Calculated properties

[LDA] antiperovskite Ni₃GaN, on the lattice of Mn3GaN: total magnetic moment per atom = 0.00 Bohr magnetons per atom
[PBE+U] MnZn₂Bi₂O₈ (space group P2₁/c): unit cell dimension a = 6.160 Å, unit-cell parameter b = 8.150 Å, c lattice constant = 8.448 Å, lattice angle β of the conventional cell = 118.0 °
[rev-vdW-DF2] Ge₂TeSe (space group Pmc2₁): formation energy from the elements = -0.14 eV per atom
[LDA] SnSi (space group Pmma): Voigt–Reuss–Hill shear modulus = 39.69 GPa, Hill-averaged Young's modulus = 98.95 GPa
[PBEsol] AuCuSn₂ (space group P-3m1), +1.5% biaxial strain in the (0001) plane: ε_⊥ (normal to the (0001) plane) = -0.918 %
[rev-vdW-DF2] Sc₂Ge₂Te₅ (space group P-3m1), +3% uniaxial strain along [1-100], other dimensions held: mean nearest-neighbor separation = 2.929 Å, d_min(Te–first shell) = 2.852 Å, maximum distance from Te to its first-shell neighbors = 3.127 Å
[MACE-MPA-0 (machine-learned potential)] Pt₂Au₂CdGe (space group P-6m2): frequency of the lowest Γ-point optical mode (negative values denote imaginary frequencies) = -67.99 cm^-1
[PW91] TaO2F (space group P4/mmm): calculated band gap = 1.58 eV [experimental value: TaO2F (perovskite-type with empty A site, Pm-3m): band gap = 4.1 eV (powder, diffuse reflectance)]
[rev-vdW-DF2] GeS (space group R3m): E − E_rocksalt = -11.32 meV per atom
[PBE] InTe (space group Pm-3m) (remark: doubtful): electronic DOS in a window of about ±0.2 eV centered on the Fermi energy = 0.591 states/eV per atom, ⟨v_F⟩ = 7.534 10⁵ m/s
[PBEsol] Cd3ZnS2Se2 (space group Pm), -1.2% biaxial strain in the (001) plane: volume per atom = 24.6 Å³/atom
[PET-OMat-S (machine-learned potential)] ZrIr₄Ga (space group F-43m): formation energy from the elements = -0.29 eV per atom
[LDA] Ga7N3As3P (space group R3m): volume per atom = 16.9 Å³/atom
[PBE] Al3PAs2 (space group I-4m2), +3.6% uniaxial strain along [001], other dimensions held: energy relative to the unstrained structure = 9.744 meV per atom, σ_uniaxial (tensile > 0) = 3.851 GPa
[LDA] Mo (space group Im-3m): B_0 = 297 GPa [experimental value: bulk modulus = 273 GPa (bcc, 298 K)]
[PBEsol] MnS (space group R-3m): volume per atom = 16.0 Å³/atom [experimental value: MnS (F-43m): volume = 21.95 Å³/atom (diffraction)]
[WC] In4SeS3 (space group Pm), +3.6% shear strain between [001] and [010] (remark: doubtful: the k-points may have missed a band edge, or a crossing of bands): electron band mass = 0.31 m₀
[HSEsol] Sr₂HfSnO₆ (space group P4/mmm): calculated minimum direct energy gap = 4.317 eV
[r²SCAN] CaZn₂Cu₃ (space group Cmmm), +3% uniaxial strain along [100]: unit cell dimension a = 5.381 Å, unit-cell parameter b = 8.773 Å, c lattice constant = 4.043 Å, density = 6.290 g/cm³, mean nearest-neighbor separation = 2.579 Å, d_min(Ca–first shell) = 2.968 Å
[revPBE] CaF2 (space group Fm-3m), +4.5% shear strain between [001] and [110]: electron band mass = 0.56 m₀
[r²SCAN] Sc5Al3N8 (space group R-3m), -1.5% uniaxial strain along [1-100]: unit cell dimension a = 3.048 Å, c lattice constant = 60.09 Å, density = 4.265 g/cm³, mean nearest-neighbor separation = 2.123 Å, d_min(Sc–first shell) = 2.198 Å, maximum distance from Sc to its first-shell neighbors = 2.219 Å
[r²SCAN] PbHg₄SeTe₄ (space group R3m): volume per atom = 36.5 Å³/atom
[PBEsol] SnTe₂, two-dimensional (2D) nanosheet: workfunction = 5.05 eV
[PBE+U] CaCu₂VF₈ (space group I-4): unit cell dimension a = 5.294 Å, c lattice constant = 10.54 Å